Ni in Fm-3m was studied in GGA-PBE, where its magnetic moment per atom equals 0.66 μ_B/atom. When it is measured, the saturation moment per atom is 0.6155 μB.
Within r2SCAN+rVV10, ZnSnO₂ in P4mm is found to have an average volume per atom of 16.6 Å^3/atom.
ScInN₂ in R3̄m (+1.6% biaxial strain in the (0001) plane) was studied in r2SCAN meta-GGA, where its average volume per atom equals 12.3 Å^3/atom.
Within PET-OMAD-S (machine-learned potential), rock-salt ZrN in Fm3̄m is found to have an incompressibility of 241 GPa. In the lab, ZrN (Fm-3m) shows a bulk modulus of 248 GPa.